Computed values

formula; space group; case; method; remark; bulk modulus K [GPa]; experiment
NaScAsH; P63mc; keeping the NaAlAsH lattice; MACE-MPA-0 (machine-learned potential); -; 53; -
BiScOS2; P4/nmm; -; MACE-MPA-0 (machine-learned potential); -; 71; -
calcium nickel silicide CaNiSi2; Cmcm; -; r²SCAN; -; 102; -
CaZnAsI; R-3m; -; MACE-MPA-0+D3(BJ) (machine-learned potential); -; 26; -
magnesium palladium hydride Mg2PdH4; I4/mmm; -; r²SCAN; -; 75; -
In3Ga5As7Sb; Pm; -; PET-OMat-S (machine-learned potential); -; 50; -
Rb3ClBr2; P-3m1; on the lattice of Cs3ClBr2; MACE-MPA-0+D3(BJ) (machine-learned potential); -; 7; -
Ge10SiC; Cm; -; PET-OMAD-S (machine-learned potential); -; 75; -
ordered Mg0.5Hg0.5MnTe2; R3m; -; PBEsol; not the ground state; 40; -
calcium zirconium nitride CaZrN2; P4/nmm; -; PBEsol; -; 121; -
potassium lanthanum titanium oxide KLaTi2O6; Fm-3m; -; MACE-MPA-0 (machine-learned potential); -; 182; -
CoPt2Al5 intermetallic; I4/mmm; -; MACE-MPA-0 (machine-learned potential); -; 146; -
ordered Hf0.75Ti0.25Pd3; P-3m1; -; SevenNet-0 (machine-learned potential); -; 172; -
TiIr3Ga2 intermetallic; P4/mmm; P = 5 GPa; PBEsol; -; 271; -
rhombohedral B13C2; -; -; HSE06; -; 232; bulk modulus = 239 GPa (trigonal boron carbide, ordered, single crystal, 293 K, single-crystal XRD in diamond anvil cell)
Lu2Pt3PdGa2; P3m1; -; MACE-MPA-0 (machine-learned potential); -; 123; -
Ru2Ni3 intermetallic; Immm; -; PET-OMat-S (machine-learned potential); -; 229; -
PdCo4Ag intermetallic; F-43m; -; EAM (force field); -; 170; -
Fe3Pt2Ni5 intermetallic; P3m1; -; MACE-MPA-0 (machine-learned potential); -; 191; -
hafnium platinum silicide HfPtSi; P-62m; -; r²SCAN; -; 202; -
IrSi2; C2/m; -; MACE-MPA-0 (machine-learned potential); -; 172; -
Ti3Pt4 intermetallic; I4/mmm; -; r²SCAN; -; 190; -
Al7P2As3Sb2; R3m; -; PET-MAD-S 1.6+D3(BJ) (machine-learned potential); -; 67; -
In3AlNP3; Amm2; keeping the Ga3AlNP3 lattice; GFN1-xTB (tight binding); doubtful: this method may have relaxed the cell to another structure than the given one; 69; -